Calculations on Ga2Al2N3As in P3m1 with GGA-PBE yield a density of states within about 0.4 eV of the Fermi level of 0.128 states/eV per atom.
Calculations on Al₂GaInPAs₃ in #38 with GGA-PBEsol yield a bulk modulus of 69 GPa.
With GGA-PBEsol, we obtain for a neutral S vacancy (VS) in bismuth oxysulphide (Bi₂O₂S) in #69 (25-atom cell) a mean outward shift of the defect site's first shell of neighbours of 0.016 Å and a largest shift of a host atom of 0.062 Å.
With HSE06@PBE, we obtain for the (0001) surface of SnO2 in P3221 (12.5 Å film) an ionization energy of 8.6 eV. Experiment gives SnO2 (rutile, P42/mnm) an ionisation energy of 8.5 eV.